{"compound": "Co2O(PO4)", "space_group": "P-1", "method": "r2SCAN+U", "cell volume per atom [Å^3/atom]": 10}
{"compound": "NiCo4Th", "space_group": "#187", "method": "r2SCAN", "cell volume per atom [Å^3/atom]": 14}
{"compound": "PdRb4C16Br6", "space_group": "#8", "method": "r2SCAN+rVV10", "energy above the lowest-energy combination of other phases [meV/atom]": 32}
{"compound": "vacancy-ordered double perovskite cesium tin(IV) iodide", "experiment": "volume = 43.67 Å³/atom (293 K, diffraction)", "method": "PBE", "cell volume per atom [Å^3/atom]": 49}
{"compound": "NaHS", "space_group": "Ama2", "method": "HSE06", "calculated E_g [eV]": 4.3}
{"compound": "FeCoCsO4", "space_group": "#173", "method": "r2SCAN", "enthalpy of formation [eV/atom]": -1.5}
{"compound": "Gd3RhPt2Sn3", "space_group": "P-62m", "method": "PBE", "magnetization M [Bohr magnetons per atom]": 0.0}
{"compound": "Be2PN3", "space_group": "#36", "method": "r2SCAN", "calculated E_g [eV]": 5.5}
{"compound": "RuFeSr2O6", "space_group": "#123", "method": "r2SCAN linear response", "Weiss constant θ from linear-response J_ij [K]": -540}
{"compound": "ZrB6", "space_group": "#221", "method": "PBE", "magnetization M [Bohr magnetons per atom]": 0.0}
{"compound": "europium disilicide", "space_group": "#164", "method": "r2SCAN", "enthalpy of formation [eV/atom]": -0.5}
{"compound": "MnCa3S4", "space_group": "#65", "method": "r2SCAN", "magnetization M [Bohr magnetons per atom]": 0.0}
{"compound": "Fe2NdBaO5", "space_group": "#123", "method": "r2SCAN+U", "first-step weight loss due to O2 release [%]": 1.5}
{"compound": "Rb3PbCr2O4", "space_group": "P1", "method": "r2SCAN+rVV10", "remark": "the magnetic order is undecided", "magnetization M [Bohr magnetons per atom]": 0.1}
{"compound": "TiLuSbO6", "space_group": "#149", "method": "r2SCAN", "density ρ [g cm⁻³]": 6.70, "energy above the lowest-energy combination of other phases [meV/atom]": 30, "cohesive energy [eV/atom]": 5.99}
{"compound": "MgNi6O7", "space_group": "R-3", "method": "r2SCAN+U", "magnetization M [Bohr magnetons per atom]": 0.0}
{"compound": "RhGdC6", "space_group": "#191", "method": "r2SCAN", "cell volume per atom [Å^3/atom]": 12}
{"compound": "CdHg2PbF6", "space_group": "#129", "method": "r2SCAN", "magnetization M [Bohr magnetons per atom]": 0.0}
{"compound": "B2 GaRu", "space_group": "#221", "method": "PBE", "magnetization M [Bohr magnetons per atom]": 0.0}
{"compound": "MnRb2Cl5", "space_group": "#123", "system": "element: Mn", "method": "PBEsol+U+V (U and V by linear response)", "maximum local magnetic moment (PBEsol+U+V) [μB]": 3.95}
{"compound": "TcGa4ZnTe8", "space_group": "#81", "method": "r2SCAN+rVV10", "calculated E_g (direct) [eV]": 0.62}
{"compound": "In4NaBr5", "space_group": "#71", "system": "gap: HSE06, wavelength: 589, thickness: 500", "method": "r2SCAN+rVV10 with independent particles and HSE06's gap", "difference in optical absorption threshold between polarizations [eV]": 0.46, "abs. coeff. (589 nm) [per μm]": 5.10, "maximum theoretical power conversion efficiency (PCE) of a solar absorber layer 500 nm thick [%]": 13.8, "IPA optical dielectric constant": 6.65}
{"compound": "MnSiB2O6", "space_group": "#148", "system": "double counting: following, kelvin: 600", "method": "PBEsol+DMFT at 600 K with no U on the anions", "percentage of magnetic-ion-derived states at the poorer edge of the DMFT gap E_g, reported as 0 if E_g is zero or set by a wide band [%]": 13}
{"compound": "LaMn2Si2", "space_group": "I4/mmm", "experiment": "ordered moment = 2.4 μB (for Mn, 2 K, neutron diffraction), saturation moment per atom = 0.616 μB (ThCr2Si2 type, powder, 4.2 K, at 20 kOe, Faraday method)", "method": "r2SCAN", "largest atom-resolved magnetic moment [μB]": 3.53, "saturation magnetisation μ_0M_s [T]": 0.00, "absolute spin polarisation at the Fermi level [%]": 0.0, "ferromagnetic stabilization energy relative to the lowest competing magnetic order [meV per magnetic atom]": -127}
{"compound": "Hf9Se", "space_group": "#187", "system": "compare: mixture", "method": "PBE against the same mixture", "PBE energy relative to the mixture of competing phases [meV/atom]": 38}
{"compound": "PtGeF6", "space_group": "R-3", "method": "r2SCAN", "density ρ [g cm⁻³]": 6.23, "energy above the lowest-energy combination of other phases [meV/atom]": 52, "cohesive energy [eV/atom]": 3.83}
{"compound": "Sr2CuIrO6", "space_group": "I4/m", "method": "r2SCAN", "largest atom-resolved magnetic moment [μB]": 1.12, "absolute spin polarisation at the Fermi level [%]": 0.0}
{"compound": "PtCoMnZr", "space_group": "#216", "method": "r2SCAN", "density ρ [g cm⁻³]": 10.43, "cohesive energy [eV/atom]": 5.44, "density of states at the Fermi energy [per eV per atom]": 0.34}
{"compound": "CoMnSi2", "space_group": "#31", "method": "PBE", "enthalpy of formation [eV/atom]": -0.4}
{"compound": "AgLiF4", "space_group": "#14", "method": "r2SCAN+rVV10", "magnetization M [Bohr magnetons per atom]": 0.0}
{"compound": "Pt2Te3", "space_group": "#166", "method": "r2SCAN+D4", "density ρ [g cm⁻³]": 10.67, "density of states at the Fermi energy [per eV per atom]": 0.26}
{"compound": "Cr3Mn4C3", "space_group": "P63mc", "system": "no spin", "method": "PBE", "enthalpy of formation [eV/atom]": -0.1}